{"formula": "cubic ScNi", "sg": "Pm-3m, no. 221", "measured": "formation enthalpy = -89.3 kJ/mol, or -0.463 eV per atom (give or take 0.024, by direct synthesis calorimetry)", "xc": "PBE0", "formation energy per atom [eV per atom]": -0.46}
{"formula": "corundum-type divanadium trioxide", "measured": "formation enthalpy = -1228 kJ/mol (298 K)", "xc": "r2SCAN", "formation energy per atom [eV per atom]": -2.63}
{"formula": "β-NaFeO2-type lithium gallium disulfide", "xc": "PBE0", "formation energy per atom [eV per atom]": -1.17}
{"formula": "D022 tantalum trialuminide", "measured": "formation enthalpy = -26.1 kcal/mol (298 K)", "xc": "SCAN", "formation energy per atom [eV per atom]": -0.35}
{"formula": "orthorhombic PbVO2(SeO3)F", "sg": "Pbca, no. 61", "xc": "HSE06", "formation energy per atom [eV per atom]": -1.72}
{"formula": "hexagonal Lu5In3", "sg": "P63/mcm, no. 193", "xc": "PET-OMat (a learned potential that was trained on PBE), at its own relaxed structure and not DFT's", "formation energy per atom [eV per atom]": -0.34}
{"formula": "orthorhombic KV4O10", "sg": "Cmcm, no. 63", "xc": "MS2", "formation energy per atom [eV per atom]": -2.42}
{"formula": "Heusler Ni2TiGa", "sg": "Fm-3m", "measured": "formation enthalpy = -170 kJ/mol (give or take 0.023, by high-temperature direct reaction calorimetry)", "xc": "PBE", "formation energy per atom [eV per atom]": -0.54}